DFT results

According to HSE06, K4In4As3P [#1] has an a-axis length of 5.952 Å, a unit cell dimension b of 8.524 Å, a length of lattice vector c of 8.965 Å, a ρ of 3.913 g/cm3 and a mean NN distance of 2.889 Å.

According to HSE06, Ba5Se2S2Te [Immm] has a theoretical minimum direct band gap of 2.792 eV.

At the r2SCAN level, Sr2NiWO6 [I4/m] (-2% uniaxial strain along [001]) shows a volume of 12.2 A^3/atom. In the lab, unstrained Sr2NiWO6 (I4/m) shows a volume of 12.22 Å³/atom (diffraction).

According to HSE06+D3(BJ), C4H6 [C2/m] (remark: doubtful) has a hole conductivity effective mass (directional harmonic mean) of 1.299 m₀.

According to r2SCAN, BaZn2 [#74] has a bulk modulus B_0 of 31 GPa.

According to LDA, vanadium digermanide (VGe2) [#139] has a volume of 13.9 A^3/atom.

At the r2SCAN level, Ru2AgSn4 [#166] shows a ρ of 8.710 g/cm3, a mean NN distance of 2.712 Å, an a-axis length of 4.256 Å, a length of lattice vector c of 28.61 Å and an average of the 8 shortest interatomic distances from the Ru site of 2.726 Å.

According to PBEsol+DMFT, PrCuO3 [R-3c] has a largest long-lived d-shell local moment in the paramagnetic state of 0.132 μB, a largest instantaneous d-electron local moment of 0.942 μB and a mass enhancement m*/m of 1.347.

According to BEEF-vdW, BiMoN3 [#40] has a hole conductivity effective mass (directional harmonic mean) of 0.485 m₀ and a median optical transition energy of 3.406 eV.

At the PET-OMat-S (machine-learned potential) level, Ru9Pt [#187] shows a bulk modulus B_0 of 288 GPa.

At the r2SCAN level, In2B3P4Sb [Cm] shows a volume of 17.6 A^3/atom.

At the r2SCAN level, CrMoPt6 [#187] (remark: doubtful: two programs disagree under PBEsol) shows a density of electronic states g(E) within roughly 0.2 eV on either side of the Fermi level of 1.060 states/eV per atom.